Simulation summary

crystal & space group & case & experimental value & theory & result \\
\hline
Y2Sc3In2N7 & No. 160 & Hf replacing Sc (site 3 of 3), 1 in every 9 substituted & - & optB88-vdW & calculated maximum gap around the Fermi energy 0.638 eV; calculated electronic gap between occupied and empty levels 0.000 eV \\
La4NS3Cl3 & P63mc & - & - & DFT-PBEsol & calculated maximum gap around the Fermi energy 2.844 eV; calculated electronic gap between occupied and empty levels 2.844 eV \\
NaICl2 & No. 166 & neutral antisite I on the Na sublattice, supercell of 28 atoms & - & DFT-HSE06 & calculated maximum gap around the Fermi energy 1.572 eV; calculated electronic gap between occupied and empty levels 0.749 eV; net spin magnetisation per cell 2 μ_B; largest on-site spin moment 1.021 μ_B \\
PdSe2 & No. 14 & Te replacing Se, doped with 12.5% tellurium & undoped PdSe2 (layered pentagonal, Pbca): band gap 0.5 eV (optical transmission and reflection) & r2SCAN+rVV10 & calculated maximum gap around the Fermi energy 0.364 eV; calculated electronic gap between occupied and empty levels 0.364 eV \\